Simulation summary

Ti-Ta-Co compound Ti4TaCo3 (P4/mmm, No. 123) | SG4 | volume per atom 14 A^3/atom
cobalt zirconium germanide (Co2ZrGe2) (I4/mmm, No. 139) | r2SCAN meta-GGA | volume per atom 14 A^3/atom
AuNCO (P2_1/m, No. 11) | r2SCAN+D3(BJ) | volume per atom 15 A^3/atom
Ta5Mo2 (R-3m) | GAM | volume per atom 17 A^3/atom
Cu6MgAl (Fm-3m) | EAM (force field) | volume per atom 14 A^3/atom
Cu3Ni4Ge2 (P-3m1) | HSE06 hybrid DFT | volume per atom 12 A^3/atom
Au-Cu compound Au2Cu3 (R-3m, No. 166) | r2SCAN meta-GGA | volume per atom 15 A^3/atom
Ti-Co-Ag compound TiCo4Ag3 (I4/mmm, No. 139) | DFT (PBEsol) (remark: doubtful) | volume per atom 13 A^3/atom
K4H2ClBr (P2/m) | r2SCAN+D4 | volume per atom 28 A^3/atom
indium tin antimonide (InSnSb) (P3m1, No. 156), -1.5% axial strain in the [0001] direction | DFT-LDA | volume per atom 28 A^3/atom
ZnLa2SiO6 (R-3, No. 148) | LAK | volume per atom 12 A^3/atom
Si2N2O (Cmc21), -1.6% biaxial strain in the (100) plane | DFT (PBEsol) | volume per atom 12 A^3/atom [experiment: unstrained Si2N2O (Cmc21): volume 11.82 Å³/atom (diffraction)]
rubidium gold chloride (Rb2AuCl) (Cmcm, No. 63) | r2SCAN+SOC | volume per atom 37 A^3/atom
hafnium sulfide (HfS2) (Pbcn, No. 60) | MS-B86bl | volume per atom 22 A^3/atom
calcium germanide (CaGe) (Cmcm, No. 63) | HSE06 hybrid DFT | volume per atom 25 A^3/atom
BaCaGa4O8 (Imm2), at 20 GPa | PET-OMAD-S (machine-learned potential) | volume per atom 12 A^3/atom [experiment: BaCaGa4O8 (Imm2) at ambient pressure: volume 14.01 Å³/atom (293 K, diffraction)]